- Li2AgSn (space group #225): PBE cell volume per atom 17 A^3/atom [experiment: volume 17.68 Å³/atom (diffraction)]
- MnRh2 (space group #62): r2SCAN cell volume per atom 14 A^3/atom
- GdVB4 (space group #191): r2SCAN cell volume per atom 10 A^3/atom
- LiTlZn2S4 (space group #82): r²SCAN+rVV10 cell volume per atom 21 A^3/atom
- Pd2GaSn (space group #194): r2SCAN cell volume per atom 17 A^3/atom
- BeCrF4 (space group #15): r²SCAN+U+rVV10 cell volume per atom 13 A^3/atom
- anatase TiO2 (space group I41/amd): PBE cell volume per atom 12 A^3/atom [experiment: volume 11.35 Å³/atom (298 K, diffraction)]
- NiVO3 (space group #2): r²SCAN+U cell volume per atom 10 A^3/atom
- Tl4HfS4 (space group I-4): PBE cell volume per atom 35 A^3/atom [experiment: Tl4HfS4 (P-1): volume 26.25 Å³/atom (296 K, diffraction)]
- MgBe4CN2 (space group #166): r2SCAN cell volume per atom 7 A^3/atom
- Sb2O3 (space group Cmc21): PBE cell volume per atom 21 A^3/atom [experiment: Sb2O3 (Fd-3m): volume 17.10 Å³/atom (diffraction)]
- Rb2HgPdF6 (space group #87): r2SCAN cell volume per atom 17 A^3/atom